Computed values

YPd2Al3 (P6/mmm, hexagonal), keeping the UPd2Al3 lattice | WC | average DOS within approximately ±0.2 eV of the Fermi level: 0.417 states/eV per atom
Nb8Ni3Pt (C2/m, monoclinic) | AM05 | average DOS within approximately ±0.4 eV of the Fermi level: 0.853 states/eV per atom
CsBrCl2 (P63/mmc), +1% biaxial strain in the (0001) plane | DFT-HSE06 | average electron effective mass: 1.40 m₀
Sr2OsZnO6 (C2/m, monoclinic) | DFT-r2SCAN | mass per unit volume: 7.027 g/cm³ | average nearest-neighbor distance: 2.063 Å | lattice parameter a: 9.689 Å | b-axis length: 5.584 Å | length of lattice vector c: 5.655 Å | lattice angle β of the conventional cell: 125.5 deg
RbInP (C2/m, monoclinic) | DFT-r2SCAN | B_0: 29 GPa
InGaTeS (R3m), Cm order with 100% unlike pairs | DFT (LDA) | average electron effective mass: 0.15 m₀
Ga2BPAs2 (Imm2, orthorhombic), (001) plane strained biaxially by +3% | DFT-r2SCAN | average electron effective mass: 0.29 m₀
Mg3LiCu2 (P4/mmm) | WC | average DOS within approximately ±0.2 eV of the Fermi level: 0.346 states/eV per atom
rutile VO2 (P42/mnm) | DFT-r2SCAN | mean atomic volume: 9.8 Å³ per atom [measured: volume 9.77 Å³/atom (diffraction)]
Ca2SbH (P4/nmm, tetragonal) | DFT-HSE06 | B_0: 44 GPa
HfPd2NiGe2 (P-4m2, tetragonal) | rMS-RPBEl (remark: doubtful: it includes the strain energy of another functional's geometry) | formation energy from the elements: -0.39 eV atom⁻¹
BaLaTi2N5 (P4/mmm), +1% uniaxial strain along [001] | DFT-r2SCAN | lattice parameter a: 3.967 Å | length of lattice vector c: 8.222 Å | mass per unit volume: 5.672 g/cm³ | average nearest-neighbor distance: 2.149 Å | minimum first-shell distance around N: 1.913 Å | distance from N to its farthest first-shell neighbor: 2.047 Å
Hf3Zr6Ti3Fe2Se4 (P31m, trigonal), under 3 GPa pressure | DFT-r2SCAN | average DOS within approximately ±0.4 eV of the Fermi level: 0.708 states/eV per atom
CoIr2Ge4 (C2/m, monoclinic) | PBEsol+DMFT | max. long-lived d moment (PM state): 0.302 Bohr magnetons | max. d-shell μ_inst: 1.379 Bohr magnetons | mass enhancement factor: 1.347
C20H13Br2P (P-1, triclinic) | HSE06+D3 | theoretical direct band gap: 3.919 eV
VSeS (Pm, monoclinic) | vdW-DF | average DOS within approximately ±0.4 eV of the Fermi level: 0.531 states/eV per atom | spin polarization near E_F: -6.88 % | maximum site-projected spin moment: 0.850 Bohr magnetons
Zn3Sb2 (C2/m, monoclinic), (010) plane strained biaxially by -2.4% | DFT-r2SCAN | mean atomic volume: 24.5 Å³ per atom
Eu3Pt4Al4 (Cmcm, orthorhombic) | PBE+U | mean atomic volume: 22.2 Å³ per atom
Ca5MgTe5S (Cm), +0.75% biaxial strain in the (100) plane | evGW0@r2SCAN | theoretical direct band gap: 3.572 eV
Y2MnPt9 (I4/mmm), on the lattice of Sc2MnPt9 | DFT-PBEsol | average nearest-neighbor distance: 2.741 Å | average nearest-neighbor distance at the 12-coordinate Y site: 2.790 Å
Re5Ga (Cmmm, orthorhombic), keeping the Mn5Ga lattice | DFT-PBEsol | average DOS within approximately ±0.2 eV of the Fermi level: 0.584 states/eV per atom
MgCu2SiSe4 (Pmn21, orthorhombic), +4.5% (010) biaxial strain, out-of-plane dimension fixed | DFT-HSE06 | theoretical E_gap: 1.76 eV
InGaAl4Se6 (Cm) | r2SCAN+rVV10 (remark: doubtful) | average electron effective mass: 0.34 m₀
SrCoMgGa2 (P4/mmm) | TM | formation energy from the elements: -0.23 eV atom⁻¹